First-principles data

| crystal | space group | system | functional | remark | electron affinity (EA) [eV] | observed |
|---|---|---|---|---|---|---|
| antifluorite magnesium stannide | - | (1 1 1)-oriented surface, film thickness 15.7 Å | revPBE | - | 3.17 | - |
| fluorite-type strontium chloride | - | (1 1 1)-oriented surface, film thickness 12.0 Å | DFT-PBEsol | - | 1.98 | - |
| ordered Ge₀.₅Si₀.₅O₂ | P2₁/c, no. 14 | (0 1 0)-oriented surface, film thickness 6.6 Å | DFT (r2SCAN) | - | 5.08 | - |
| RbCuBr₃ | Pbcn, no. 60 | (0 1 0)-oriented surface, film thickness 6.1 Å | DFT (r2SCAN) | not the ground state | 4.73 | - |
| In2GaAl2P5 | R3m | (11-20) surface, 4.0 Å film | DFT-PBEsol | - | 3.74 | - |
| zincblende aluminum arsenide | - | (1 1 0)-oriented surface, film thickness 10.1 Å | RPBE | - | 4.26 | AlAs (zincblende, F-43m): electron affinity = 3.5 eV (298 K) |
| epsilon-indium monoselenide | - | freestanding sheet, 1L | PBE+D3(BJ) | - | 4.37 | InSe (layered, R3m): electron affinity = 4.45 eV (few layers) |
| ordered Ga₀.₇₅Al₀.₂₅As | Cm, no. 8 | (0 1 0)-oriented surface, film thickness 9.9 Å | DFT (LDA) | - | 4.14 | - |
| ordered In₀.₂₅Ga₀.₂₅Al₀.₅P | R3m, no. 160 | (11-20)-oriented surface, film thickness 3.9 Å | DFT (r2SCAN) | - | 3.67 | - |
| SiGe | C2/c | (010) surface, 11.8 Å film, hydrogen-capped | HSE06@PBE | - | 3.26 | - |
| ordered Sr₀.₂₅Ca₀.₇₅O | R-3m, no. 166 | (11-20)-oriented surface, film thickness 3.4 Å | DFT-PBE | - | 1.22 | - |
| ordered GaSe₀.₆₂₅S₀.₃₇₅ | - | neutral Va_{S} (site 1 of 3) in a sheet, 32-atom supercell | r²SCAN+D3(BJ) | - | 4.94 | - |
| beta-silicon nitride | P6₃/m, no. 176 | (0001)-oriented surface, film thickness 5.9 Å | PBE+D3(BJ) | - | 3.83 | Si3N4 (amorphous): electron affinity = 2 eV |
| α-thorium orthosilicate | - | (1 1 0)-oriented surface, film thickness 10.1 Å | hybrid DFT (HSE06) | - | 2.27 | - |
| zincblende gallium antimonide | F-43m, no. 216 | (1 1 0)-oriented surface, film thickness 12.8 Å | hybrid DFT (HSE06) | - | 3.76 | electron affinity = 4.06 eV (single crystal, (110) face, photoelectric threshold minus gap) |
| In₂GaSb₃ | P3m1, no. 156 | (11-20)-oriented surface, film thickness 4.5 Å | DFT-PBEsol | - | 3.83 | - |
| SnPtS₄ | P2/m, no. 10 | freestanding sheet, 3 monolayers | DFT-PBEsol | - | 5.00 | - |
| Ga₃PAs₂ | P6₃mc, no. 186 | (10-10)-oriented surface, film thickness 6.8 Å | DFT-PBEsol | - | 3.95 | - |
| Ga2PAs | Pmn21 | (100) surface, 3.9 Å film | revPBE+D3 | - | 3.40 | - |
| brookite titania | - | (0 1 0)-oriented surface, film thickness 13.8 Å | hybrid DFT (HSE06) | - | 4.97 | TiO2 (phase not stated): electron affinity = 4.2 eV (approximate, solar cell photoanode) |
| ZnO | - | (10-10) film, about 11 Å thick | HSE06@PBE | - | 4.87 | - |
| CeAgZnAs2 | P3m1 | (11-20) surface, 6.5 Å film | DFT-PBE | - | 3.56 | - |
| tin monotelluride | R-3m, no. 166 | freestanding sheet, 1L | DFT (LDA) | - | 4.02 | SnTe (Fm-3m): electron affinity = 4.2 eV (8e+20 carriers per cm³, from Al-Al2O3-SnTe junction, tunnelling) |
| bismuth(III) telluride | R-3m, no. 166 | freestanding sheet, 1L | hybrid DFT (HSE06) | - | 4.25 | Bi2Te3 (R-3m): electron affinity = 5.2 eV |
| LiCl | - | (110) film, about 7 Å thick | DFT (r2SCAN) | - | 1.18 | - |
| SnS | Pnma | (110) surface, 5.6 Å film | HSE06@PBE | - | 4.14 | SnS (Pnma): electron affinity = 3.65 eV (single crystal, 300 K, XPS and IPES) |
| ordered ZnS₀.₂Se₀.₆Te₀.₂ | Imm2, no. 44 | (0 1 0)-oriented surface, film thickness 4.0 Å | DFT-PBE | - | 2.76 | - |
| TiMoN₂O₂ | C2/m, no. 12 | (0 0 1)-oriented surface, film thickness 12.6 Å | DFT-PBEsol | - | 5.10 | - |
| WSSe | R3m, no. 160 | freestanding sheet, 3 monolayers | DFT-PBE | doubtful | 3.23 | - |
| HfZrO4 | - | (010) film, about 10 Å thick (on the ordered crystal's own axes) | rev-vdW-DF2 | - | 4.00 | - |
| YScInN₃ | Imm2, no. 44 | (0 1 0)-oriented surface, film thickness 7.0 Å | DFT (LDA) | - | 2.89 | - |
| 4H-SiC | P63mc | (10-10) surface, 5.3 Å film, hydrogen-capped | hybrid DFT (HSE06) | - | 1.54 | - |